Calculated properties

BEEF-vdW run on KBe4As3 (space group P4/mmm) finished: atomic volume = 17.8 Å³ per atom
r2SCAN run on Ge3Se (space group Cmcm) finished: ΔHf = 0.33 eV per atom
r2SCAN run on γ-Si3N4, -1.5% (111) biaxial strain finished: atomic volume = 8.0 Å³ per atom [experimental value: unstrained Si3N4 (P63/m): volume = 10.39 Å³/atom (200 K, diffraction)]
TM run on Co2RhNi2Al5 (space group Amm2), +1% (010) biaxial strain finished: calculated band gap = 0.00 eV
HSE06 run on NiTa2Cl12 (space group P-1), uniaxial strain ε = -2.4% along [100] finished: largest atomic spin magnetic moment = 1.697 μ_B
SevenNet-0 (machine-learned potential) run on Mo2CoGe (space group F-43m) finished: lowest optical-branch frequency at the BZ center (negative for an imaginary mode) = -44.88 1/cm
PBEsol run on Mn2Ir3Zn (space group P4/mmm) (remark: not the ground state) finished: net magnetization = 0.23 μB per atom
PBEsol run on Pd3Co2In2 (space group C2/m), +3% (100) biaxial strain finished: net magnetization = 0.48 μB per atom
PET-OMat-S (machine-learned potential) run on Hf4GaC2Te (space group P-6m2) finished: lowest optical-branch frequency at the BZ center (negative for an imaginary mode) = 55.98 1/cm
SCAN run on ZrNb2Pt (space group Ama2) finished: average DOS within approximately ±0.2 eV of the Fermi level = 0.579 states/eV per atom
SevenNet-l3i5 (machine-learned potential) run on Fe2Co4AlZn (space group P4/nmm) finished: atomic volume = 11.8 Å³ per atom
r2SCAN run on CoRhNi10 (space group I4/mmm) finished: atomic volume = 10.9 Å³ per atom
PBEsol run on Hf2FeCu (space group P4/mmm) finished: Debye temperature (elastic) = 275.2 K
r2SCAN run on HgBe2Te3 (space group Imm2) (remark: without LO-TO splitting) finished: highest phonon wavenumber at q = 0 (without LO–TO splitting) = 451 1/cm
r2SCAN run on wolframite NiWO4, at 2 gigapascals (remark: doubtful) finished: reciprocal of the direction-averaged inverse hole effective mass = 1.730 mₑ
PBEsol run on Co7Ir (space group P-6m2) finished: ΔHf = 0.01 eV per atom